First-principles data

* AsI3 (space group R-3), +1.6% uniaxial strain along [1-100]: r²SCAN+D3(BJ) lattice parameter c 20.65 Å, density 4.842 g/cm³, average transverse strain -0.157 %; vs experiment: unstrained AsI3 (R-3): a = 7.193, c = 21.372 Å; unstrained AsI3 (hexagonal, R-3): density = 4.73 g/cm³ (298 K)
* gallium(III) arsenide, -4.5% uniaxial strain along [111], other dimensions held: DFT-PBE (remark: without LO-TO splitting) highest phonon wavenumber at q = 0 (without LO–TO splitting) 273 1/cm; vs experiment: unstrained GaAs (F-43m): highest zone-centre phonon = 268.2 cm⁻¹ (far-infrared ellipsometry)
* ordered Cd₀.₅Zn₀.₅S (space group R3m, rhombohedral), on the lattice of CdZnSe2: DFT (LDA) frequency of the lowest Γ-point optical mode (negative values denote imaginary frequencies) 61.85 1/cm
* Sc₂InYN₄ (space group P2/m, monoclinic): DFT-PBEsol density 5.900 g/cm³, average nearest-neighbour interatomic distance 2.272 Å, a-axis length 5.620 Å, cell parameter along the b axis 3.273 Å, lattice parameter c 5.688 Å, cell angle beta (conventional cell) 109.9 degrees
* ordered Hf₀.₅Ti₀.₅Te₂ (space group Pc, monoclinic): DFT (LDA) ΔHf -0.57 eV per atom
* ordered Sn₀.₄Si₀.₆C (space group R3m, rhombohedral), on the lattice of Ge2Si3C5: optB88-vdW electronic density of states near the Fermi level (within about 0.2 eV) 0.135 states/eV per atom
* ZrTi₂N₃ (space group Immm, orthorhombic), -2% biaxial strain in the (001) plane: DFT-PBE electronic density of states near the Fermi level (within about 0.2 eV) 0.420 states/eV per atom, energy relative to the unstrained structure 14.84 meV atom⁻¹, direction-averaged in-plane stress σip (positive for tension) -11.45 GPa
* Ga₄SiO₈ (space group C2/m, monoclinic), at 1.5 GPa: revTPSS electron effective mass 0.29 m_0
* Ni3Al7 (space group Im-3m), on the lattice of Pt3Al7: DFT-PBE (remark: doubtful) electronic density of states near the Fermi level (within about 0.4 eV) 0.287 states/eV per atom
* VPtSe₂Te₂ (space group P2/m, monoclinic): DFT (LDA) net magnetization 0.23 μB per atom
* Ge2CSe6 (space group C222): r²SCAN+D3(BJ)-ATM (remark: doubtful: the gap is so narrow that the bands may be crossed or inverted) calculated smallest valence-to-conduction band gap at the same k-point 0.074 eV
* germanium carbide (space group P6₃/mmc, hexagonal): PBE+D3(BJ) a-axis length 3.225 Å, lattice parameter c 7.817 Å, density 3.991 g/cm³, average nearest-neighbour interatomic distance 1.862 Å, minimum distance from Ge to any other atom 1.862 Å
* Zr3Si3N8 (space group P-6), on the lattice of Ge3Si3N8: DFT-PBEsol electron effective mass 0.46 m_0
* Y₃Ni₆Si₂ (space group Im-3m, cubic), +2.4% uniaxial strain along [111]: PW91 calculated VBM–CBM gap 0.00 eV
* 3R-MoS2 (space group R3m), -1.5% biaxial strain in the (0001) plane: DFT (LDA) frequency of the lowest Γ-point optical mode (negative values denote imaginary frequencies) 295.2 1/cm
* IrPtAl₂ (space group P4/mmm, tetragonal): WC mean atomic volume 14.0 Å³/atom